First-principles data

Within r2SCAN meta-GGA, orthorhombic AgSbO<sub>2</sub> (Pnma, No. 62) is found to have a lowest optical phonon at the zone centre (negative if imaginary) of 27.79 cm⁻¹, a mean electronic relative permittivity of 5.454 and a long-wavelength refractive index (mean over directions) of 2.335.
anhydrous cadmium sulfate (CdSO₄) (Cmcm, No. 63) was studied in HSE06+BSE, where its refractive index at 589 nm with excitons equals 1.761.
monoclinic RuPSe (P2<sub>1</sub>/c, No. 14) was studied in r2SCAN meta-GGA, where its mean distance from the P site to its 4 nearest neighbours equals 2.397 Å.
Within DFT-LDA, trigonal ZnLaNi<sub>2</sub>As<sub>2</sub> (P-3m1, No. 164) is found to have a density of states within about 0.2 eV of the Fermi level of 0.558 states/eV per atom.
hexagonal WSSe (P-6m2, No. 187) (+3.6% shear strain between [1-100] and [0001]) was studied in SevenNet-0+D3(BJ) (machine-learned potential), where its lowest optical phonon at the zone centre (negative if imaginary) equals 13.50 cm⁻¹.
Within DFT (PBEsol), orthorhombic SnHfSi<sub>2</sub>O<sub>8</sub> (Cmm2, No. 35) is found to have a static permittivity of 23.
Within SevenNet-0 (machine-learned potential), monoclinic ordered Ga<sub>0.5</sub>Al<sub>0.5</sub>AsSb<sub>2</sub> (Cm, No. 8) is found to have a volume of 25 Å³/atom.
As measured, unstrained Li2O (Fm-3m) has an electronic permittivity of 2.68 (infrared reflectivity). As measured, unstrained Li2O (cubic, Fm-3m) has a refractive index of 1.644 (at 589 nm, 298 K). Within r2SCAN meta-GGA, α-Li<sub>2</sub>O (+0.8% biaxial strain in the (110) plane) is found to have a lowest optical phonon at the zone centre (negative if imaginary) of 438.5 cm⁻¹, a mean electronic relative permittivity of 2.738 and a long-wavelength refractive index (mean over directions) of 1.655.